Computed values

Rb₂AgTaS₄ (P-1, triclinic), Se_{S}, sublattice concentration 1/16
functional: PBEsol
remark: doubtful: it relaxed to a cell whose proportions differ from the given one's by over 8%
computed largest energy gap near the Fermi level: 2.440 eV
computed HOMO-LUMO energy gap ΔEHL: 2.440 eV

YVO₄ (I4₁/amd, tetragonal), Nb_{V}, sublattice concentration 1/6
functional: HSE06
computed largest energy gap near the Fermi level: 4.567 eV
computed HOMO-LUMO energy gap ΔEHL: 4.567 eV
measured: undoped YVO4 (I41/amd): band gap = 3.7 eV (phosphor host, Eu activated)

InGaAl₂N₄ (Pm, monoclinic), Va_{Al}× (site 3 of 4), 32-site supercell
functional: HSE06
remark: doubtful: the cell, or its vacuum, may be too small for this result
computed largest energy gap near the Fermi level: 1.469 eV
computed HOMO-LUMO energy gap ΔEHL: 1.469 eV
net magnetic moment of the simulation cell (spin only): 1 μ_B
largest atomic spin magnetic moment: 0.623 μ_B

RbBaHgBi (F-43m, cubic), Hg_{Ba}×, 32-site supercell
functional: revM06
remark: doubtful
computed largest energy gap near the Fermi level: 1.710 eV

Sc₃In₃Al₂N₈ (P3m1, trigonal)
functional: DD-r²SCANH
computed largest energy gap near the Fermi level: 3.201 eV
computed HOMO-LUMO energy gap ΔEHL: 3.201 eV

MgHg2Zn2S5 (R3m), neutral Mg-on-Zn antisite (site 2 of 2), 30-atom cell
functional: HSE06
computed largest energy gap near the Fermi level: 1.770 eV
computed HOMO-LUMO energy gap ΔEHL: 1.770 eV

Ca3SiO (Imma), S substituting for O, 1 in 6
functional: vdW-DF3-opt1
computed largest energy gap near the Fermi level: 0.272 eV
computed HOMO-LUMO energy gap ΔEHL: 0.272 eV
measured: undoped Ca3SiO (Imma): band gap = 0.87 eV (powder, diffuse reflectance)

MnBi₂S₄ (I4₁/amd, tetragonal)
functional: HSE06
computed largest energy gap near the Fermi level: 2.094 eV
computed HOMO-LUMO energy gap ΔEHL: 2.094 eV
largest atomic spin magnetic moment: 4.333 μ_B

Ga₃AlAs₄ (R3m, rhombohedral), Si_{Al} (site 2 of 2), sublattice concentration 1/6
functional: HSE06
computed largest energy gap near the Fermi level: 1.334 eV
computed HOMO-LUMO energy gap ΔEHL: 0.000 eV
measured: Ga0.75Al0.25As (alloy, F-43m): band gap = 1.81 eV (film, 300 K, direct, reflectivity)

gamma-Ag₃SI, Cl_{S}, sublattice concentration 1/7
functional: r²SCAN
computed largest energy gap near the Fermi level: 0.827 eV
computed HOMO-LUMO energy gap ΔEHL: 0.000 eV
measured: undoped Ag3SI (β, Pm-3m): optical gap = 1.11 eV (298 K, annealed, photoacoustic spectroscopy)

YLuGe₂O₇ (C2, monoclinic), Va_{O}× (site 2 of 4), 33-site supercell
functional: HSE06
computed largest energy gap near the Fermi level: 4.476 eV
computed HOMO-LUMO energy gap ΔEHL: 4.476 eV

CdI2-type HfS₂
functional: CAM-B3LYP
computed largest energy gap near the Fermi level: 4.563 eV
computed HOMO-LUMO energy gap ΔEHL: 4.563 eV
measured: band gap = 2.06 eV (20 K, transmittance and thermoreflectance)

chalcopyrite CuAlS₂, Mo_{Al}, sublattice concentration 1/8
functional: HSE06
computed largest energy gap near the Fermi level: 1.340 eV
computed HOMO-LUMO energy gap ΔEHL: 1.340 eV
net magnetic moment of the simulation cell (spin only): 1 μ_B
largest atomic spin magnetic moment: 0.688 μ_B
measured: undoped CuAlS2 (chalcopyrite, I-42d): band gap = 3.5 eV (direct)

NaBTiO₄ (I-4, tetragonal)
functional: DD-r²SCANH
computed largest energy gap near the Fermi level: 7.841 eV
computed HOMO-LUMO energy gap ΔEHL: 7.841 eV

Li₄OBr₂ (I4/mmm, tetragonal), Zn_{Li} (10-fold site), sublattice concentration 1/36
functional: DD-RSH-CAM
computed largest energy gap near the Fermi level: 4.396 eV
computed HOMO-LUMO energy gap ΔEHL: 2.171 eV
net magnetic moment of the simulation cell (spin only): 1 μ_B
largest atomic spin magnetic moment: 0.174 μ_B

alpha-Si₃N₄ (P31c, trigonal), Pd_{Si} (site 1 of 2), sublattice concentration 1/12
functional: B3PW91
computed largest energy gap near the Fermi level: 2.403 eV
computed HOMO-LUMO energy gap ΔEHL: 1.700 eV
measured: undoped Si3N4 (P31c): optical gap = 5.6 eV (powder, diffuse reflectance edge)

Cs₂ZrSe₃ (Cmcm, orthorhombic), Nb_{Zr}, sublattice concentration 1/4
functional: r²SCAN+D3(BJ)
remark: doubtful
computed largest energy gap near the Fermi level: 0.876 eV

Ba₅CrN₅ (C2/m, monoclinic), As_{N} (site 1 of 3), sublattice concentration 1/20
functional: r²SCAN50
remark: doubtful
computed largest energy gap near the Fermi level: 1.966 eV

Ga₄PAs₃ (P-4m2, tetragonal), P_{As}× (site 2 of 2), 32-site supercell
functional: HSE06
computed largest energy gap near the Fermi level: 1.704 eV
computed HOMO-LUMO energy gap ΔEHL: 1.704 eV
measured: Ga4PAs3 (alloy, F-43m): band gap = 1.72 eV (film, photoluminescence)

chalcopyrite CuAlSe₂
functional: r²SCAN+D3(BJ)-ATM
computed largest energy gap near the Fermi level: 1.565 eV
computed HOMO-LUMO energy gap ΔEHL: 1.565 eV
measured: band gap = 2.7 eV (chalcopyrite, 298 K)

Hf9Se2S16 (C2/m), close pair
functional: HSE06+D3
computed largest energy gap near the Fermi level: 1.797 eV
computed HOMO-LUMO energy gap ΔEHL: 1.797 eV
defect pairing energy (negative when pairing is favourable): 0.008 eV

Cd₆S₄SeTe (P1, triclinic), Al_{Cd} (next to 2 S, 1 Se and 1 Te), sublattice concentration 1/12
functional: HSE06
computed largest energy gap near the Fermi level: 1.066 eV
computed HOMO-LUMO energy gap ΔEHL: 0.000 eV

Ba2ZrTiO6 (P4mm), neutral Ba vacancy, 30-atom cell
functional: r²SCAN
computed largest energy gap near the Fermi level: 2.804 eV
computed HOMO-LUMO energy gap ΔEHL: 0.000 eV
measured: undoped Ba2ZrTiO6 (alloy, Pm-3m): band gap = 3.3 eV (diffuse reflectance)

In₅Ga₃N₈ (Pm, monoclinic), Zn_{In} (site 3 of 5), sublattice concentration 1/10
functional: HSE06
computed largest energy gap near the Fermi level: 1.158 eV
computed HOMO-LUMO energy gap ΔEHL: 0.000 eV

Ga₈N₇P (Cm, monoclinic), Va_{N}× (site 3 of 5), 32-site supercell
functional: vdW-DF2
computed largest energy gap near the Fermi level: 0.303 eV
computed HOMO-LUMO energy gap ΔEHL: 0.000 eV

BeZn₇Te₈ (Amm2, orthorhombic)
functional: HSE06
computed largest energy gap near the Fermi level: 2.398 eV
computed HOMO-LUMO energy gap ΔEHL: 2.398 eV

BaYCuSe₃ (Cmcm, orthorhombic), Sr_{Ba}, sublattice concentration 1/6
functional: DSH
computed largest energy gap near the Fermi level: 2.504 eV
computed HOMO-LUMO energy gap ΔEHL: 2.504 eV

Cd₅ZnS₄Se₂ (Pmm2, orthorhombic)
functional: LDA
computed largest energy gap near the Fermi level: 0.603 eV
computed HOMO-LUMO energy gap ΔEHL: 0.603 eV

In₄AlP₃Sb₂ (I-4m2, tetragonal)
functional: HSE06
computed largest energy gap near the Fermi level: 0.896 eV
computed HOMO-LUMO energy gap ΔEHL: 0.896 eV

Al4TiGeO10 (Amm2)
functional: DD-RSH-CAM
computed largest energy gap near the Fermi level: 7.150 eV
computed HOMO-LUMO energy gap ΔEHL: 7.150 eV

ramsdellite TiO₂ (Pnma, orthorhombic)
functional: GAM
computed largest energy gap near the Fermi level: 2.588 eV
computed HOMO-LUMO energy gap ΔEHL: 2.588 eV
measured: TiO2 (TiO2(B)): band gap = 3.0 eV (n-type)

tetragonal SiS₂ (I-42d, tetragonal)
functional: r²SCAN+D4
computed largest energy gap near the Fermi level: 3.402 eV
computed HOMO-LUMO energy gap ΔEHL: 3.402 eV